Calculated properties

crystal & symmetry & system & method & result & experiment \\
\hline
InN₄ScY₂ & Pmmm, no. 47 & nitrogen-site carbon (next to 2 In, 2 Sc and 2 Y), 1/16 substitution & GGA-PBE & lattice constant a 3.399 Å; lattice constant b 4.759 Å; lattice constant c 6.776 Å; mean distance from the doped site to its 6 nearest neighbours 2.397 Å; change in volume per atom 0.740 % & - \\
HfZrO4 & Pmn21 & - & r²SCAN & lattice constant a 3.233 Å; lattice constant b 9.691 Å; lattice constant c 4.842 Å & - \\
ordered Sn₀.₂₅Si₀.₆₂₅Ge₀.₁₂₅ & P3m1, no. 156 & germanium-site indium, 1/4 substitution & GGA-PBE & lattice constant a 4.102 Å; lattice constant c 13.60 Å; mean distance from the doped site to its 4 nearest neighbours 2.567 Å; change in volume per atom 1.273 % & - \\
BaCaO₆Ti₂ & Pmm2, no. 25 & calcium-site strontium, 1/4 substitution & GGA-PBE & lattice constant a 3.903 Å; lattice constant b 7.815 Å; lattice constant c 4.275 Å; mean distance from the doped site to its 4 nearest neighbours 2.622 Å; change in volume per atom -0.768 % & - \\
AuCoHf₂Sn₂ & R3m, no. 160 & cobalt-site platinum, 1/4 substitution & GGA-PBEsol & lattice constant a 4.417 Å; lattice constant c 21.62 Å; mean distance from the doped site to its 8 nearest neighbours 2.720 Å; change in volume per atom 1.895 % & - \\
ordered GaAs₀.₇₅P₀.₂₅ & Cm, no. 8 & - & GGA-PBEsol & lattice constant a 14.71 Å; lattice constant b 3.954 Å; lattice constant c 6.838 Å & - \\
N₂NbV & P-6m2, no. 187 & - & GGA-PBE & lattice constant a 2.866 Å; lattice constant c 5.532 Å; density 7.250 g/cm³; mean distance to the nearest neighbour 2.131 Å; shortest distance between two atoms 2.105 Å & - \\
Al2B3N5 & Cm & Zn substituting for Al (site 1 of 2), 1 in 6 & GGA-PBEsol & lattice constant a 9.103 Å; lattice constant b 2.716 Å; lattice constant c 6.924 Å; mean distance from the doped site to its 4 nearest neighbours 1.936 Å; change in volume per atom 0.222 % & - \\
GaIn₂P₃ & P3m1, no. 156 & indium-site germanium (site 2 of 2), 1/8 substitution & GGA-PBEsol & lattice constant a 4.050 Å; lattice constant c 9.867 Å; mean distance from the doped site to its 4 nearest neighbours 2.391 Å; change in volume per atom -0.845 % & - \\
rock salt lanthanum monotelluride & - & - & r²SCAN & lattice constant a 6.491 Å & a = 6.422 Å (diffraction) \\
Ga₂InN₃ & P3m1, no. 156 & gallium-site magnesium (site 2 of 4), 25% Mg substitution & GGA-PBEsol & lattice constant a 3.304 Å; lattice constant c 16.45 Å; mean distance from the doped site to its 4 nearest neighbours 2.072 Å; change in volume per atom 2.038 % & - \\
VMo3N4 & P-3m1 & under -1% of biaxial strain in the (0001) plane & GGA-PBEsol & lattice constant a 2.787 Å; lattice constant c 11.14 Å & - \\
ordered GaTe₀.₂₅Se₀.₇₅ & P3m1, no. 156 & - & PBE+D3(BJ) & lattice constant a 3.860 Å; lattice constant c 16.03 Å & - \\
ScAl2N3 & P63mc & Si substituting for Sc, 1 in 6 & GGA-PBEsol & lattice constant a 3.216 Å; lattice constant c 15.21 Å; mean distance from the doped site to its 4 nearest neighbours 1.754 Å; change in volume per atom -2.525 % & - \\
CuAu-ordered GaP₀.₅As₀.₅ & - & phosphorus-site carbon, 1/8 substitution & GGA-PBEsol & lattice constant a 3.877 Å; lattice constant c 5.504 Å; mean distance from the doped site to its 4 nearest neighbours 2.019 Å; change in volume per atom -3.102 % & - \\
S₂SeZn₃ & Cm, no. 8 & - & GGA-PBEsol & lattice constant a 6.671 Å; lattice constant b 3.852 Å; lattice constant c 19.05 Å & - \\
HfO₈TiZr₂ & Fmm2, no. 42 & zirconium-site yttrium, 1/4 substitution & GGA-PBE & lattice constant a 7.328 Å; lattice constant b 7.157 Å; lattice constant c 10.50 Å; mean distance from the doped site to its 4 nearest neighbours 2.255 Å; change in volume per atom 2.227 % & - \\
O₄TaTi & I4₁md, no. 109 & titanium-site manganese, 16.7% Mn substitution & GGA-PBE & lattice constant a 6.731 Å; lattice constant c 6.107 Å; mean distance from the doped site to its 6 nearest neighbours 2.134 Å; change in volume per atom 0.440 % & - \\
L10 CoPt & P4/mmm, no. 123 & - & GGA-PBEsol & lattice constant a 2.658 Å; lattice constant c 3.657 Å; density 16.33 g/cm³; mean distance to the nearest neighbour 2.622 Å; shortest distance between two atoms 2.622 Å & a = 2.691, c = 3.684 Å (diffraction); CoPt (phase not stated): density 15.74 g/cm³ (annealed, partially ordered) \\
alpha-SnSe & Pnma & - & rev-vdW-DF2 & lattice constant a 11.71 Å; lattice constant b 4.208 Å; lattice constant c 4.439 Å; density 6.000 g/cm³; mean distance to the nearest neighbour 2.777 Å; mean spacing of the layers 5.857 Å & a = 4.19, b = 4.46, c = 11.57 Å (orthorhombic layered, on the paper's own axes), density 6.18 g/cm³ (theoretical (fully dense) density) \\
tetragonal lanthanum oxychloride & P4/nmm, no. 129 & oxygen-site fluorine, 1/8 substitution & GGA-PBE & lattice constant a 4.114 Å; lattice constant c 7.016 Å; mean distance from the doped site to its 4 nearest neighbours 2.513 Å; change in volume per atom -0.300 % & - \\
Co₂FeNi & P4/mmm, no. 123 & - & GGA-PBEsol & lattice constant a 2.444 Å; lattice constant c 7.087 Å; density 9.117 g/cm³; mean distance to the nearest neighbour 2.444 Å; shortest distance between two atoms 2.444 Å & - \\
Cs2PdF6 & Fm-3m & Ag substituting for Pd, 1 in 4 & GGA-PBEsol & lattice constant a 8.964 Å; mean distance from the doped site to its 6 nearest neighbours 1.981 Å; change in volume per atom 0.403 % & - \\
MoSi₆TiZr & P2, no. 3 & - & GGA-PBEsol & lattice constant a 4.755 Å; lattice constant b 6.573 Å; lattice constant c 4.759 Å & - \\
BC8 silicon & - & - & r²SCAN & lattice constant a 6.643 Å; density 2.545 g/cm³; mean distance to the nearest neighbour 2.317 Å; shortest distance between two atoms other than H 2.317 Å & a = 6.62 Å (Si (III), bcc, metastable at atmospheric pressure, recovered after decompression), density 2.559 g/cm³ (Si-III (gamma), cubic, metastable, after pressure release) \\
In3GaTe2Se2 & P3m1 & Hg substituting for In (site 1 of 3), 8.33% Hg & PBE+D3(BJ) & lattice constant a 4.116 Å; lattice constant c 16.70 Å; mean distance from the doped site to its 4 nearest neighbours 2.784 Å; change in volume per atom -0.776 % & - \\
ordered ZnS₀.₅Se₀.₅ & R3m, no. 160 & - & r²SCAN & lattice constant a 3.907 Å; lattice constant c 38.32 Å & - \\
ordered GaP₀.₇₅As₀.₂₅ & Pmm2, no. 25 & gallium-site tin (next to 4 P), 6.25% Sn substitution & LDA & lattice constant a 3.888 Å; lattice constant b 7.746 Å; lattice constant c 5.475 Å; mean distance from the doped site to its 4 nearest neighbours 2.519 Å; change in volume per atom 1.986 % & - \\
Ge₂Pd₂Sr & I4/mmm, no. 139 & - & r²SCAN & lattice constant a 4.394 Å; lattice constant c 10.31 Å & a = 4.409, c = 10.127 Å (X-ray diffraction) \\
Co₃GeSi₂Ti₃ & P31m, no. 157 & silicon-site aluminum, 1/6 substitution & GGA-PBEsol & lattice constant a 5.988 Å; lattice constant c 3.755 Å; mean distance from the doped site to its 9 nearest neighbours 2.540 Å; change in volume per atom 0.924 % & - \\
lautite (AsCuS) & Pnma, no. 62 & arsenic-site germanium, 1/8 substitution & r²SCAN & lattice constant a 11.32 Å; lattice constant b 3.776 Å; lattice constant c 5.401 Å; mean distance from the doped site to its 4 nearest neighbours 2.415 Å; change in volume per atom -0.187 % & - \\
alpha-quartz SiO2 & P3121 & Sb substituting for Si, 16.7% Sb & GGA-PBEsol & lattice constant a 4.997 Å; lattice constant c 5.754 Å; mean distance from the doped site to its 4 nearest neighbours 1.989 Å; change in volume per atom 5.930 % & - \\